Measurements on AlSb (F-43m) find a band gap of 1.6 eV. AlSb in F-43m, no. 216 was studied in r2SCANh, where its calculated band gap equals 1.91 eV.